Calculated properties

Mg5OSe4 (No. 71) / DFT-PBEsol (remark: without LO-TO splitting) / highest phonon wavenumber at q = 0 (without LO–TO splitting): 375 cm⁻¹
Ni8Fe3Mn (No. 69) / DFT-PBEsol (remark: without LO-TO splitting) / highest phonon wavenumber at q = 0 (without LO–TO splitting): 311 cm⁻¹
ZnCd2S2Se (No. 156), P = 4.5 GPa / Stillinger-Weber (force field) (remark: without LO-TO splitting) / highest phonon wavenumber at q = 0 (without LO–TO splitting): 448 cm⁻¹
CoLaH5 (No. 71) / PET-OMat-S (machine-learned potential) (remark: without LO-TO splitting) / highest phonon wavenumber at q = 0 (without LO–TO splitting): 1802 cm⁻¹
C3H5N3O4 (Cc), at 6 GPa / PET-MAD-S 1.6+D3(BJ) (machine-learned potential) (remark: without LO-TO splitting) / highest phonon wavenumber at q = 0 (without LO–TO splitting): 3391 cm⁻¹; vs lab value: C3H5N3O4 (Cc) at ambient pressure: highest zone-centre phonon = 3142 cm⁻¹ (infrared)
Pd4AuLu (No. 216) / DFT (r2SCAN) (remark: without LO-TO splitting) / highest phonon wavenumber at q = 0 (without LO–TO splitting): 314 cm⁻¹
MoRu2AlN4 (No. 156) / MACE-MPA-0 (machine-learned potential) (remark: without LO-TO splitting) / highest phonon wavenumber at q = 0 (without LO–TO splitting): 586 cm⁻¹
Al4CoNi2 (No. 123) / DFT-PBEsol (remark: without LO-TO splitting) / highest phonon wavenumber at q = 0 (without LO–TO splitting): 377 cm⁻¹
ZnHg2Cd3S6 (No. 156) / DFT (r2SCAN) (remark: without LO-TO splitting) / highest phonon wavenumber at q = 0 (without LO–TO splitting): 324 cm⁻¹
Sc2GeO4 (Fd-3m) / SevenNet-0 (machine-learned potential) (remark: without LO-TO splitting) / highest phonon wavenumber at q = 0 (without LO–TO splitting): 517 cm⁻¹
B4P3As (No. 121) / PET-OMat-S (machine-learned potential) (remark: without LO-TO splitting) / highest phonon wavenumber at q = 0 (without LO–TO splitting): 783 cm⁻¹
WSi3C4 (No. 160) / SevenNet-l3i5 (machine-learned potential) (remark: without LO-TO splitting) / highest phonon wavenumber at q = 0 (without LO–TO splitting): 832 cm⁻¹
NbS2 (niobium disulfide), 2D form, uniaxial ΔL/L_0 = +1% along the in-plane direction orthogonal to a shortest lattice vector / DFT (r2SCAN) (remark: without LO-TO splitting) / highest phonon wavenumber at q = 0 (without LO–TO splitting): 401 cm⁻¹
Mo3W2Ta3 (No. 44) / PET-MAD-S 1.6 (machine-learned potential) (remark: without LO-TO splitting) / highest phonon wavenumber at q = 0 (without LO–TO splitting): 212 cm⁻¹
GaHgMn4C2 (No. 187) / MACE-MPA-0 (machine-learned potential) (remark: without LO-TO splitting) / highest phonon wavenumber at q = 0 (without LO–TO splitting): 522 cm⁻¹
Cs2N3Cl (P4/mbm) / DFT-PBEsol (remark: without LO-TO splitting) / highest phonon wavenumber at q = 0 (without LO–TO splitting): 2164 cm⁻¹